Computed values

* HgCl2 (corrosive sublimate) (space group P3m1): vdW-DF3-opt1 theoretical energy band gap 1.89 eV [expt.: HgCl2 (Pnma): optical gap = 4.45 eV (300 K, optical absorption edge)]
* BaSrCu2S2F2 (space group P4mm), +2.4% shear strain between [110] and [001]: GGA-PBEsol theoretical energy band gap 1.63 eV
* Ti4SnGeAs2Te4 (space group I-42m), at 6 GPa: HSE06+D3(BJ) theoretical energy band gap 0.00 eV
* Zr5C2N3 (space group P-6m2), fixed Nb5C2N3 cell: HSE theoretical energy band gap 0.00 eV
* rubidium indium tungsten oxide RbInW2O8 (space group P-3m1): HSE theoretical energy band gap 6.33 eV
* 3R-copper indium oxide, -0.75% [11-20] uniaxial strain: GGA-PBEsol theoretical energy band gap 0.37 eV
* YC6 (space group R-3m): HSE theoretical energy band gap 0.00 eV
* Ti2Ta4CN5 (space group P3m1): HSE theoretical energy band gap 0.00 eV
* InGa4P3As2 (space group R3m), ε = +1.5% along [11-20], all other strain components zero: GGA-PBEsol theoretical energy band gap 0.58 eV
* RhCuAl3 (space group I4mm): optB88-vdW theoretical energy band gap 0.00 eV
* sodium silver aluminum fluoride NaAgAlF6 (space group C2): r²SCAN theoretical energy band gap 0.00 eV
* AlPS2Se2 (space group P1): MN12-SX theoretical energy band gap 2.87 eV
* Li2BaZrO4 (space group I-42m): rSCAN theoretical energy band gap 4.72 eV
* 4H(a)-tantalum(IV) selenide: HISS+SOC theoretical energy band gap 0.00 eV [expt.: TaSe2 (phase not stated): band gap = 0 eV (a metal, no gap)]
* CdI2-type silicon(IV) sulfide, +2.4% shear, axes [11-20] and [0001]: HSE theoretical energy band gap 2.23 eV
* Ag3AsS4 (silver tetrathioarsenate) (space group Pmn2_1): r²SCAN+D4 theoretical energy band gap 1.00 eV
* Sr2ZnO3 (space group Pnma), +2% biaxial strain in the (100) plane: PBE0 theoretical energy band gap 4.85 eV
* Ba4BiP3O10 (space group P1): LMBJ theoretical energy band gap 3.70 eV
* MgZn3SeTe3 (space group Pmm2): HSE theoretical energy band gap 2.26 eV
* potassium magnesium zinc arsenide K2MgZnAs2 (space group P-4m2): HSE theoretical energy band gap 1.36 eV
* platinum nickel telluride PtNiTe4 (space group C2/m): HISS+SOC theoretical energy band gap 0.00 eV
* Al2SSe2 (space group Cm): HSE theoretical energy band gap 2.28 eV
* intermetallic Y3Zn2Ga (space group P-3m1): r²SCAN theoretical energy band gap 0.00 eV
* MgCd3SSe3 (space group R3m), +2% (0001) biaxial strain, out-of-plane dimension fixed: DD-RSH-CAM theoretical energy band gap 2.26 eV
* KIO3 (space group Pmn21): HSE theoretical energy band gap 3.79 eV [expt.: KIO3 (P1): optical gap = 4.02 eV (single crystal, 298 K, optical absorption edge)]
* Mg6ZrTe8 (space group Fm-3m): evGW@r²SCAN theoretical energy band gap 1.33 eV
* SrZnO2 (space group R-3m): DD-RSH-CAM theoretical energy band gap 5.56 eV [expt.: SrZnO2 (Pnma): band gap = 3.95 eV (nanostructure, optical absorption edge)]
* MgZn4Te5 (space group I-4): DSH theoretical energy band gap 2.85 eV
* CuTe2S (space group Cm), fixed AgTe2S cell: rVV10 theoretical energy band gap 0.00 eV
* lutetium silver sulfide LuAgS2 (space group C2): WC theoretical energy band gap 1.21 eV
* Hf4P (space group Pm-3m): MS-PBEl theoretical energy band gap 0.00 eV
* Ca4O3S (space group I-42m), at 12 GPa: HSE theoretical energy band gap 5.02 eV